Compound & Symmetry & Case & experiment & Method & Remark & Result \\
\hline
KZnP & P6$_{3}$/mmc & selenium on the phosphorus site, site fraction 1/8 & - & DFT-r2SCAN & - & cell length a 4.080 Å; lattice parameter c 10.23 Å; mean distance between the dopant and its 3 nearest neighbours 2.527 Å; relative change in volume per atom 1.809 % \\
HfIrRhSn & I$\bar{4}$m2 & zirconium on the hafnium site, site fraction 1/8 & - & DFT-r2SCAN & - & cell length a 4.230 Å; lattice parameter c 7.518 Å; mean distance between the dopant and its 12 nearest neighbours 2.893 Å; relative change in volume per atom 0.181 % \\
BaMg$_{2}$FeH$_{8}$ & P$\bar{3}$m1 & - & - & DFT-HSE06 & - & cell length a 4.526 Å; lattice parameter c 6.878 Å \\
Pd$_{3}$Cu$_{2}$In & Cmmm & - & - & DFT-r2SCAN & - & cell length a 4.173 Å; b lattice parameter 12.54 Å; lattice parameter c 6.672 Å; density ρ 10.68 g cm⁻³; average nearest-neighbour interatomic distance 2.621 Å; shortest interatomic distance 2.578 Å \\
CdHg$_{3}$S$_{2}$TeSe & Imm2 & - & - & DFT-r2SCAN & - & cell length a 8.702 Å; b lattice parameter 8.715 Å; lattice parameter c 12.29 Å; density ρ 7.021 g cm⁻³; average nearest-neighbour interatomic distance 2.625 Å; average bond length from Cd to its 4 closest atoms 2.655 Å \\
BAl4PAs4 & Cm & - & - & DFT-r2SCAN & - & cell length a 6.700 Å; b lattice parameter 3.870 Å; lattice parameter c 16.07 Å; density ρ 3.616 g cm⁻³; average nearest-neighbour interatomic distance 2.320 Å; average As nearest-neighbor distance 2.304 Å \\
CsAgO & I4/mmm & - & a = 10.243, c = 6.168 Å & DFT-r2SCAN & - & cell length a 10.26 Å; lattice parameter c 6.193 Å \\
Ge$_{2}$N$_{2}$O & Cm & rhodium on the germanium site, site fraction 1/12 & - & DFT-r2SCAN & - & cell length a 5.775 Å; b lattice parameter 9.420 Å; lattice parameter c 5.124 Å; mean distance between the dopant and its 4 nearest neighbours 1.935 Å; relative change in volume per atom 0.932 % \\
Ni$_{12}$Sn$_{3}$Bi & P4/mmm & zinc on the nickel site (site 3 of 5), 8.33% Zn-doped & - & DFT-r2SCAN & - & cell length a 3.766 Å; mean distance between the dopant and its 12 nearest neighbours 2.629 Å; relative change in volume per atom 2.053 % \\
C38-type MnAlGe & - & - & a = 3.914 Å, density = 5.65 g/cm³ (tetragonal) & DFT-r2SCAN & - & cell length a 3.858 Å; lattice parameter c 5.977 Å; density ρ 5.771 g cm⁻³; average nearest-neighbour interatomic distance 2.521 Å; average bond length from Al to its 9 closest atoms 2.661 Å \\
SrBi$_{2}$O$_{6}$ & P$\bar{3}$1m & ruthenium on the bismuth site, site fraction 1/6 & - & DFT-r2SCAN & - & cell length a 5.514 Å; lattice parameter c 5.349 Å; mean distance between the dopant and its 6 nearest neighbours 1.950 Å; relative change in volume per atom -2.337 % \\
ilmenite-type ZnGeO$_{3}$ & - & tungsten on the zinc site, site fraction 1/8 & - & DFT-r2SCAN & - & cell length a 5.005 Å; lattice parameter c 14.04 Å; mean distance between the dopant and its 3 nearest neighbours 2.102 Å; relative change in volume per atom 2.961 % \\
Au3Cd5 & C2/c & Zn substituting for Cd (6-fold site), 1 in 20 & - & DFT-r2SCAN & - & cell length a 12.03 Å; b lattice parameter 10.77 Å; lattice parameter c 5.428 Å; mean distance between the dopant and its 6 nearest neighbours 2.687 Å; relative change in volume per atom -0.964 % \\
BaCa$_{3}$Al$_{8}$ & Cm & - & - & DFT-r2SCAN & - & cell length a 9.939 Å; b lattice parameter 5.728 Å; lattice parameter c 9.993 Å \\
antiperovskite Sr3SnO & Pm-3m & - & a = 5.139 Å (cubic antiperovskite, single crystal, literature diffraction value) & DFT-r2SCAN & - & cell length a 5.146 Å \\
Zr$_{3}$TaC$_{2}$N$_{2}$ & R$\bar{3}$m & - & - & DFT-r2SCAN & - & cell length a 3.240 Å; lattice parameter c 31.78 Å \\
RbAg$_{3}$S$_{2}$ & C2/m & - & a = 16.13, b = 4.306, c = 8.77 Å (Guinier powder X-ray diffraction, on the paper's own axes) & DFT-PBEsol & - & cell length a 15.76 Å; b lattice parameter 4.229 Å; lattice parameter c 8.738 Å \\
CdZn$_{3}$Se$_{3}$Te & R3m & silver on the cadmium site, site fraction 1/4 & - & DFT-r2SCAN & - & cell length a 8.349 Å; lattice parameter c 10.10 Å; mean distance between the dopant and its 4 nearest neighbours 2.629 Å; relative change in volume per atom -0.788 % \\
Mg$_{2}$ScZn & I4/mmm & lanthanum on the scandium site, site fraction 1/10 & - & DFT-r2SCAN & - & cell length a 4.608 Å; lattice parameter c 15.59 Å; mean distance between the dopant and its 4 nearest neighbours 2.974 Å; relative change in volume per atom 2.405 % \\
Cd2Hg3Se3Te2 & Cm & Cl substituting for Se (site 3 of 3), 1 in 9 & - & DFT-r2SCAN & - & cell length a 7.833 Å; b lattice parameter 4.526 Å; lattice parameter c 18.37 Å; mean distance between the dopant and its 4 nearest neighbours 3.042 Å; relative change in volume per atom 1.540 % \\
FeSn$_{2}$ & I4/mcm & rhodium on the tin site, site fraction 1/16 & - & DFT-PBEsol & not the ground state & cell length a 6.427 Å; lattice parameter c 5.157 Å; mean distance between the dopant and its 15 nearest neighbours 3.075 Å; relative change in volume per atom -2.063 % \\
Ti$_{2}$SnN & P6$_{3}$/mmc & - & - & DFT-r2SCAN & - & cell length a 3.155 Å; lattice parameter c 13.42 Å \\
L12 PtNi$_{3}$ & - & silver on the nickel site, site fraction 1/24 & - & DFT-r2SCAN & - & cell length a 3.644 Å; mean distance between the dopant and its 12 nearest neighbours 2.647 Å; relative change in volume per atom 1.736 % \\
Ta$_{7}$Mo & P$\bar{1}$ & - & - & DFT-PBEsol & - & cell length a 3.254 Å; b lattice parameter 4.616 Å; lattice parameter c 9.648 Å \\
In$_{2}$Ga$_{4}$As$_{5}$Sb & Pm & iron on the gallium site (site 1 of 4), site fraction 1/8 & - & DFT-r2SCAN & - & cell length a 7.285 Å; b lattice parameter 4.110 Å; lattice parameter c 10.19 Å; mean distance between the dopant and its 4 nearest neighbours 2.494 Å; relative change in volume per atom -0.750 % \\
BeZn$_{7}$Te$_{8}$ & Amm2 & - & - & DFT-r2SCAN & - & cell length a 8.571 Å; b lattice parameter 8.567 Å; lattice parameter c 12.10 Å \\
MgCu$_{2}$SiS$_{4}$ & Pmn2$_{1}$ & germanium on the silicon site, site fraction 1/4 & - & DFT-r2SCAN & - & cell length a 7.563 Å; b lattice parameter 6.430 Å; lattice parameter c 6.185 Å; mean distance between the dopant and its 4 nearest neighbours 2.237 Å; relative change in volume per atom 0.878 % \\
MgNbOsGa & F$\bar{4}$3m & scandium on the magnesium site, site fraction 1/8 & - & DFT-r2SCAN & - & cell length a 6.284 Å; mean distance between the dopant and its 8 nearest neighbours 2.744 Å; relative change in volume per atom 0.550 % \\
ZrTiAs$_{2}$Te$_{2}$ & Imm2 & - & - & DFT-r2SCAN & - & cell length a 3.668 Å; b lattice parameter 5.350 Å; lattice parameter c 13.28 Å \\
KNa2SbCl6 & R3 & Rb substituting for Na (site 1 of 2), 1 in 8 & - & DFT-PBEsol & - & cell length a 7.285 Å; lattice parameter c 18.92 Å; mean distance between the dopant and its 6 nearest neighbours 3.143 Å; relative change in volume per atom 3.047 % \\
YScAlN$_{3}$ & P3m1 & - & - & DFT-r2SCAN & - & cell length a 3.185 Å; lattice parameter c 15.59 Å \\
Hf$_{3}$ZrC$_{4}$ & P4/mmm & scandium on the hafnium site (site 1 of 2), site fraction 1/12 & - & DFT-r2SCAN & - & cell length a 3.295 Å; lattice parameter c 9.320 Å; mean distance between the dopant and its 6 nearest neighbours 2.345 Å; relative change in volume per atom 0.050 % \\